Computed values

Crystal; Space group; Case; measured; Method; Mean atomic volume [Å^3/atom]
chalcopyrite zinc tin nitride; -; -; -; PBEsol; 13
SrBeAsH; P3m1; -; -; r2SCAN; 16
SnAuNi₃Ag; No. 160; -; -; r2SCAN; 15
CdZnSeTe; I212121; at 8 GPa; -; Stillinger-Weber (force field); 25
Ta5Ti3C4; Cm; -; -; GAM; 13
TiTaCu; P4/nmm; at 3 GPa; -; EAM (force field); 16
YTiAl4; F-43m; -; -; MACE-MPA-0 (machine-learned potential); 18
CuPdLa₂Ge₂; No. 187; under uniaxial strain of +2.4% in the [11̄00] direction; -; r²SCAN+SOC; 23
ZrHfCB; No. 123; -; -; LDA; 13
Au₅Ta; No. 12; -; -; r²SCAN+D3(BJ)-ATM; 17
ordered Pt₂Ge₀.₅Si₀.₅; No. 123; -; -; PET-OMat-S (machine-learned potential); 16
WPt4Pd; Pmmm; -; -; MACE-MPA-0 (machine-learned potential); 16
Bi₂In₄SbSe; No. 121; -; -; PBEsol; 36
Pd₇Sr; No. 225; -; -; HSE12; 17
BaSrAsI; R3m; -; -; r²SCAN+SOC; 39
1T-platinum disulfide; -; at a pressure of 6 GPa; PtS2 (P-3m1) at ambient pressure: volume = 18.26 Å³/atom (diffraction); r²SCAN+D3(BJ); 16